1. CrZrTiN<sub>3</sub> (space group No. 107): SevenNet-0 (machine-learned potential) cell volume per atom 10 Å^3/atom
2. SnGa<sub>4</sub>SiO<sub>10</sub> (space group No. 38): r²SCAN calculated E<sub>g</sub> (direct) 3.369 eV
3. hcp Co, at 6 GPa: WC density of states N(E) averaged over approximately E<sub>F</sub> ± 0.2 eV 0.847 states/eV per atom, ⟨v<sub>F</sub>⟩ 3.444 10⁵ m/s, spin polarization ratio near the Fermi energy -58.12 %, maximum local spin moment 1.609 Bohr magnetons [experiment: Co (P63/mmc) at ambient pressure: ordered moment 1.71 μB (powder, for Co)]
4. In<sub>2</sub>AsSb (space group No. 115): PBEsol+D3(BJ)+SOC cell volume per atom 30 Å^3/atom